First-principles data

crystal; symmetry; system; theory; remark; result; observed
ordered In0.875Ga0.125Te0.25Se0.75; Pm, no. 6; v_Se^{×} (site 3 of 6), 32-site supercell; HSE06+D3(BJ); -; "theoretical max. energy gap near E_F 0.804 eV; theoretical energy gap between occupied and unoccupied states 0.804 eV"; -
beta-MoSi2; -; -; HSE12s; -; "theoretical max. energy gap near E_F 0.512 eV; theoretical energy gap between occupied and unoccupied states 0.512 eV"; -
LaSiZn; P-6m2, no. 187; Ag_Zn, 1/8 substitution; HSE06 hybrid DFT; -; energy of substitution 0.48 eV; -
NbTa2(10-10) slab; P-3m1, no. 164; thickness t = 12.0 Å; PET-MAD-S 1.6 (machine-learned potential); -; surface formation energy 2.87 J/m²; -
LaPdAl11; C2/m; Cu substituting for Pd, 1 in 4; DFT (PBEsol); -; density of states N(E) averaged over approximately E_F ± 0.4 eV 0.444 states/eV per atom; -
N3Sc2Y(100) slab; Cmcm, no. 63; thickness t = 5.7 Å; HSE06 hybrid DFT; -; "average nearest-neighbor distance 2.053 angstrom; geometric slab thickness excluding atomic radii 3.857 angstrom; separation of the closest pair of atoms 1.982 angstrom"; -
MgTi2Pd4Zn; R-3m; neutral Zn vacancy, 32-atom cell, from the pure elements; DFT-LDA; doubtful: it includes the strain energy of another functional's geometry; formation enthalpy 2.61 eV; -
AlBaGeZn2(100) slab; I4mm, no. 107; thickness t = 8.9 Å; HISS+SOC; -; density of states N(E) averaged over approximately E_F ± 0.2 eV 0.407 states/eV per atom; -
Cu4YZn2(100) slab; I4/mmm, no. 139; thickness t = 9.5 Å; DFT (PBEsol); -; theoretical bandgap 0.00 eV; -
9R-BaRuO3; R-3m; Bi substituting for Ba (site 2 of 2), 1 in 6; DFT (PBEsol); -; density of states N(E) averaged over approximately E_F ± 0.4 eV 0.542 states/eV per atom; -
CaCl4Mn; P2/m, no. 10; ultrathin sheet, 1L; BEEF-vdW; doubtful: it includes the strain energy of another functional's geometry; ΔH_f -1.87 eV/atom; -
IrNi2Rh; I-4m2, no. 119; Pd_Ir, 1/9 substitution; DFT (PBEsol); -; density of states N(E) averaged over approximately E_F ± 0.4 eV 1.390 states/eV per atom; -
B2Cr3; P4/mbm, no. 127; -; SevenNet-l3i5 (machine-learned potential); -; lowest optical phonon frequency at Γ (imaginary shown as negative) 136.1 1/cm; -
NbNiSi2Zr(001) slab; C2/m, no. 12; thickness t = 8.2 Å; HSE06 hybrid DFT; -; density of states N(E) averaged over approximately E_F ± 0.2 eV 0.270 states/eV per atom; -
Al8Rh(100) slab; I4/mmm, no. 139; thickness t = 8.4 Å; rev-vdW-DF2; -; density of states N(E) averaged over approximately E_F ± 0.2 eV 0.400 states/eV per atom; -
InN3Sc2(010) slab; C2/c, no. 15; thickness t = 9.6 Å; DFT (PBEsol); -; conduction band minimum below the vacuum level 3.78 eV; -
ordered Hg0.375Zn0.625S0.5Se0.5; Pm, no. 6; v_Se^{×} (site 2 of 4), 32-atom cell, chemical potentials of the pure elements; r2SCAN meta-GGA; -; formation enthalpy 1.79 eV; -
ordered NbMnRuAl0.75Ga0.25; P-43m, no. 215; -; MACE-MPA-0 (machine-learned potential); -; B_0 208 GPa; -
In7Sn2; P-31m, no. 162; In_i^{×}, 27-site supercell; HSE06 hybrid DFT; -; density of states N(E) averaged over approximately E_F ± 0.4 eV 0.427 states/eV per atom; -
CrHf2N3(001) slab; Immm, no. 71; thickness t = 18.4 Å; HSEsol; -; theoretical bandgap 0.00 eV; -
Ru2B3; P63/mmc; Nb substituting for Ru, 1 in 16; DFT-LDA; -; density of states N(E) averaged over approximately E_F ± 0.4 eV 0.240 states/eV per atom; -
Cs2SnBr4I2; I4/mmm; -; DFT-LDA; -; "theoretical max. energy gap near E_F 1.996 eV; theoretical energy gap between occupied and unoccupied states 0.658 eV"; Cs2SnBr4I2 (alloy, Fm-3m): band gap 1.63 eV (film, from diffuse reflectance spectra)
Al5GeRu4; Cmmm, no. 65; -; r2SCAN meta-GGA; -; "density of states N(E) averaged over approximately E_F ± 0.4 eV 0.194 states/eV per atom; ΔE_mix vs. I4/mmm Ru2Al3 and I4/mmm Ru2Ge3 -16.97 meV atom⁻¹"; -
stannite-type Cu2GeSe4Zn; -; -; r2SCAN meta-GGA; -; volume per atom 21.8 Å³ per atom; volume 21.73 Å³/atom (diffraction)